DFT results

Y4O in Pm-3m, no. 221
functional: vdW-DF3-opt2
remark: without LO-TO splitting
highest Γ-point phonon frequency: 273 1/cm

3R-WS2 in R3m, no. 160, applied [11-20]–[1-100] shear of +2.4%
functional: rVV10
remark: without LO-TO splitting
highest Γ-point phonon frequency: 412 1/cm
experimental value: WS2 (P63/mmc): highest zone-centre phonon 438 cm⁻¹ (at 300 K, by infrared reflectance, on a pressed pellet)

HgCuAgGeSe4 in I-4, no. 82, -0.5% (100) biaxial strain
functional: r2SCAN
remark: without LO-TO splitting
highest Γ-point phonon frequency: 260 1/cm

Ga4HgSb4Te in R3m, no. 160
functional: PBEsol
remark: without LO-TO splitting
highest Γ-point phonon frequency: 217 1/cm

A15 PbV3 in Pm-3n, no. 223
functional: BLYP
remark: without LO-TO splitting
highest Γ-point phonon frequency: 215 1/cm

Ti2Nb3N5 in P-6m2
functional: PBEsol
remark: without LO-TO splitting
highest Γ-point phonon frequency: 638 1/cm

Co3AsTe4 in I-42m, no. 121
functional: r2SCAN
remark: doubtful: the run may have ended in a false, metastable or unconverged electronic or spin state; without LO-TO splitting
highest Γ-point phonon frequency: 209 1/cm

InGaAs2O8 in P-1, on the lattice of InGaSb2O8
functional: MACE-MPA-0 (machine-learned potential)
remark: without LO-TO splitting
highest Γ-point phonon frequency: 620 1/cm

ordered In0.2Al0.8Sb0.6As0.4 in I-4m2, no. 119
functional: r2SCAN
remark: without LO-TO splitting
highest Γ-point phonon frequency: 352 1/cm

PtPd2V in P4/mmm, no. 123, -0.8% (100) biaxial strain
functional: HSE06
remark: without LO-TO splitting
highest Γ-point phonon frequency: 220 1/cm

ScHfN2 in R-3m
functional: PET-MAD-S 1.6 (machine-learned potential)
remark: without LO-TO splitting
highest Γ-point phonon frequency: 576 1/cm

HfYGe in P4/nmm, no. 129
functional: PET-OMat-S (machine-learned potential)
remark: without LO-TO splitting
highest Γ-point phonon frequency: 178 1/cm

rock-salt GaN in Fm-3m, +1.5% biaxial strain in the (110) plane
functional: HSE06
remark: without LO-TO splitting
highest Γ-point phonon frequency: 245 1/cm
experimental value: unstrained GaN (F-43m): highest zone-centre phonon 552 cm⁻¹

ZnAuLa2 in Pm, no. 6
functional: PBEsol
remark: without LO-TO splitting
highest Γ-point phonon frequency: 153 1/cm

Zn2CuHf in F-43m, no. 216
functional: PBEsol
remark: without LO-TO splitting
highest Γ-point phonon frequency: 199 1/cm

ordered Al0.25In0.75Te in Pm-3m, no. 221
functional: PBEsol
remark: without LO-TO splitting
highest Γ-point phonon frequency: 132 1/cm

Pd2PtHf in I4/mmm, no. 139
functional: HSE06
remark: without LO-TO splitting
highest Γ-point phonon frequency: 187 1/cm

NiPtCo4 in P6/mmm, no. 191, at 3 GPa
functional: r2SCAN
remark: without LO-TO splitting
highest Γ-point phonon frequency: 299 1/cm

ordered Zr0.5Ti0.5NiGe2 in P4mm, no. 99, at 15 GPa
functional: r2SCAN
remark: without LO-TO splitting
highest Γ-point phonon frequency: 315 1/cm

SrAgO2 in P4/mmm
functional: HISS
remark: without LO-TO splitting
highest Γ-point phonon frequency: 576 1/cm

InLiSSe in I212121, no. 24, uniaxially strained by +3% along [100], zero transverse strain
functional: PBEsol
remark: without LO-TO splitting
highest Γ-point phonon frequency: 338 1/cm

Na2CuSbS4 in I-42m
functional: PET-OMat-S (machine-learned potential)
remark: without LO-TO splitting
highest Γ-point phonon frequency: 335 1/cm

VSi in P213
functional: MACE-MPA-0 (machine-learned potential)
remark: without LO-TO splitting
highest Γ-point phonon frequency: 413 1/cm

Pd2CaP2 in P4/mmm, no. 123
functional: PBEsol
remark: without LO-TO splitting
highest Γ-point phonon frequency: 410 1/cm